- TiCuAl₄ (Amm2), (010) surface plane, 7.9-Å-thick slab: DFT-PBE work function 4.12 eV
- FeB-type ZrSi: DFT-PBE DOS near E_F (about ±0.2 eV) 0.263 states/eV per atom
- NiO₈Cl₂ (R3̄), nanosheet, 1-layer: rev-vdW-DF2 conduction band minimum below the vacuum level 6.64 eV
- ordered GaTe₀.₅Se₀.₅ (P3m1): PBE+D3(BJ) computed E_gap 0.32 eV; vs experiment: GaTe0.5Se0.5 (alloy, monoclinic, C2/m): band gap = 1.8 eV (nanostructure, photoluminescence)